Computed values

[DD-RSH-CAM with spin-orbit coupling] B3NO10Pb3 (Pnma, orthorhombic), single point on the r2SCAN geometry: calculated least direct gap = 5.72 eV
[DD-r2SCANH with spin-orbit coupling] Al4B14Ba6O33 (P-1, triclinic), single point on the r2SCAN geometry: calculated least direct gap = 8.36 eV
[G0W0@HSE06] Re4Si7 (Cm, monoclinic), at the HSE06 geometry: calculated least direct gap = 0.44 eV [measured: ReSi1.75 (alloy, triclinic, P1): smallest direct gap = 0.36 eV (298 K, optical measurements)]
[TASK] ZnSb2O6 (P42/mnm), on the r2SCAN structure: calculated least direct gap = 2.25 eV [measured: band gap = 3.38 eV (tri-rutile, single crystal, optical absorption)]
[PBE0] CsTe3TmZn (Cmcm, orthorhombic), cell and ions relaxed in r2SCAN+rVV10 (remark: 4f levels left out): calculated least direct gap = 2.75 eV
[r2SCAN0] ZnAs2 (P21/c), on the r2SCAN structure: calculated least direct gap = 1.65 eV [measured: band gap = 0.98 eV (300 K, exciton line in transmission plus binding energy)]
[r2SCAN+D3] thenardite (Na2O4S) (Fddd, orthorhombic): calculated least direct gap = 6.08 eV
[r2SCAN-L] Na3AlF6 (P21/c): calculated least direct gap = 7.58 eV